Calculated properties

At the PET-OMat-S (machine-learned potential) level, MgCd2Te3 in I-4m2 shows a volume of 35.7 Å³/atom.
At the optB88-vdW level, dibarium nitride in R-3m (biaxially strained by +1% in the (0001) plane) shows a volume of 33.8 Å³/atom. In the lab, unstrained Ba2N (R-3m) shows a volume of 35.03 Å³/atom (293 K, diffraction).
At the PET-OMat-S (machine-learned potential) level, Al3P2As in P3m1 shows a volume of 21.7 Å³/atom.
According to GGA-PBEsol, NaAsCO in R3m has a volume of 30.1 Å³/atom.
At the PBE+D3(BJ) level, zinc dibromide in R-3m shows a volume of 25.2 Å³/atom. When ZnBr2 (I41/acd) is measured, the volume is 29.42 Å³/atom (diffraction).
According to SevenNet-0 (machine-learned potential), lanthanum hexaboride in Pm-3m (uniaxial strain ε = +1% along [001]) has a volume of 10.3 Å³/atom. In experiments on unstrained LaB6 (Pm-3m), the volume is 10.26 Å³/atom (diffraction).
At the PET-OMat-S (machine-learned potential) level, beryllium molybdate in F-43m shows a volume of 20.0 Å³/atom.
According to GGA-PBEsol, Ti2YN in P63/mmc has a volume of 16.0 Å³/atom.
At the r²SCAN level, AlBPSb in P3m1 shows a volume of 19.5 Å³/atom.
According to LDA, ordered Cd0.5Hg0.5S in P3m1 has a volume of 24.4 Å³/atom.
According to GGA-PBEsol, CsAu3S2 in P-3m1 has a volume of 28.6 Å³/atom. In experiments on it, the volume is 28.11 Å³/atom (diffraction).
According to GGA-PBE, perovskite potassium tantalum oxide has a volume of 12.8 Å³/atom. As measured, it has a volume of 12.69 Å³/atom (298 K, diffraction).
According to r²SCAN, B2 NiGa in Pm-3m has a volume of 11.9 Å³/atom. As measured, it has a volume of 12.02 Å³/atom (diffraction).
At the GGA-PBEsol level, fcc copper shows a volume of 11.3 Å³/atom. In experiments on it, the volume is 11.60 Å³/atom (diffraction).
At the r²SCAN level, marcasite-type iron diselenide shows a volume of 16.5 Å³/atom. When FeSe2 (Pnnm) is measured, the volume is 16.61 Å³/atom (diffraction).
According to r²SCAN, cubic Laves phase SrIr2 has a volume of 19.0 Å³/atom.
At the r²SCAN level, rock-salt vanadium monocarbide shows a volume of 9.0 Å³/atom. In experiments on it, the volume is 9.14 Å³/atom (diffraction).
According to GGA-PBE, PtAuCu6 in Fm-3m has a volume of 13.3 Å³/atom.
At the PET-OMAD-S (machine-learned potential) level, rhombohedral barium titanium oxide in R3m shows a volume of 12.8 Å³/atom. In experiments on it, the volume is 12.85 Å³/atom (diffraction).
At the r²SCAN level, white tin (tin) shows a volume of 27.6 Å³/atom. When it is measured, the volume is 27.06 Å³/atom (298 K, diffraction).
According to PBE+D3(BJ), rhombohedral Sb in R-3m (at 1 GPa) has a volume of 29.8 Å³/atom. When Sb (R-3m) at ambient pressure is measured, the volume is 30.14 Å³/atom (diffraction).
According to r²SCAN, Pb2SnSTe2 in P-3m1 has a volume of 31.0 Å³/atom.
According to r²SCAN, 2H-elemental silver has a volume of 17.3 Å³/atom. In the lab, it shows a volume of 17.81 Å³/atom (diffraction).
According to r2SCAN+SOC, TaRuAl2 in I-4m2 has a volume of 15.1 Å³/atom.